Computed values

Crystal  Symmetry  Functional  Result  lab value
α-diantimony tetroxide  -  DFT-PBEsol  formation energy per atom -1.4 eV/atom  formation enthalpy = -453.6 kJ/mol, or -1.567 eV/atom (298 K, Kubaschewski thermochemical tables)
ZnB12O14(OH)10  P21/c  r²SCAN+rVV10  cell volume per atom 9 A^3/atom  volume = 8.94 Å³/atom (296 K, diffraction)
zinc-blende GaP  F-43m  PBE0  formation energy per atom -0.5 eV/atom  formation enthalpy = -100 kJ/mol (298 K, thermochemical tables)
Heusler Ni2ZrAl  -  optB86b-vdW  formation energy per atom -0.6 eV/atom  -